DFT results

| Formula | Symmetry | System | Method | Result | lab value |
|---|---|---|---|---|---|
| AcScSeO6 | P312 | keeping the AcScTeO6 lattice | HSE06 | computed smallest direct gap 3.725 eV | - |
| LiVPtZn | F-43m | - | GW (G0W0 from r²SCAN) | computed smallest direct gap 0.901 eV | - |
| Ag4TiS4 | I-42m | - | HSE06 | crystallographic density D_x 4.984 g cm⁻³; mean nearest-neighbour (NN) spacing 2.419 Å; a-axis length 6.048 Å; length of lattice vector c 11.07 Å; mean interatomic distance between sulfur and its 5 nearest neighbouring atoms 2.521 Å | - |
| HfZr2TiN4 | Cmmm | - | r2SCAN | computed electronic band gap 0.00 eV | - |
| BaPbZnO2Br2 | Cm | - | SevenNet-l3i5 (machine-learned potential) | bulk elastic modulus 19 GPa | - |
| GdRbS2 | R-3m | - | r2SCAN | Γ-point frequency of the computational cell's topmost phonon branch 266.5 cm-1; largest single-site spin moment (m_max) 7.003 μ_B | - |
| HgCdC4N4S4 | I-4 | - | HSE06 | computed smallest direct gap 3.729 eV | band gap 3.27 eV |
| YNb2B6 | P6/mmm | - | MACE-MPA-0 (machine-learned potential) | Hill-averaged shear modulus G_H 199.8 GPa; modulus of elasticity (Hill average) 477.1 GPa; elastic stiffness c11 508.3 GPa; elastic stiffness c12 95.08 GPa; elastic stiffness c13 162.8 GPa; elastic stiffness c33 484.0 GPa | - |